- AlBN₂ in #115, (110) biaxial strain, ε = -0.75%: DFT (LDA) calculated direct gap E_g,dir 2.934 eV
- barium copper cadmium sulfide (Ba₂Cu₂Cd₂S₅) in #12, ε_[001] = +2%, uniaxial: DFT (PBEsol) calculated direct gap E_g,dir 1.171 eV; vs measured: unstrained Ba2Cu2Cd2S5 (C2/m): band gap = 2.21 eV (UV-vis diffuse reflectance)
- SnGe3Si6 in R3m: hybrid DFT (HSE06) calculated direct gap E_g,dir 0.857 eV, hole effective mass (harmonic mean over directions) 0.197 m_0
- potassium platinum selenide (K₂PtSe₂) in #71, keeping the K₂PtS₂ lattice: hybrid DFT (HSE06) calculated direct gap E_g,dir 2.722 eV
- strontium phosphide (SrP₄) in #14: hybrid DFT (HSE06) calculated direct gap E_g,dir 1.360 eV
- antiperovskite Mg3NAs in Pm-3m, at 10 GPa: PBEsol0 calculated direct gap E_g,dir 2.987 eV
- cadmium mercury zinc sulfide (Cd₃HgZn₂S₆) in #156: LC-ωPBE calculated direct gap E_g,dir 6.726 eV
- B₅N₄Sb in #82: hybrid DFT (HSE06) calculated direct gap E_g,dir 3.972 eV, hole effective mass (harmonic mean over directions) 0.828 m_0